Simulation summary

At the r2SCAN level, calcite-type CO₃Zn shows a mean atomic volume of 9.4 A^3/atom. Measurements on CO3Zn (R-3c) find a volume of 9.39 Å³/atom (diffraction).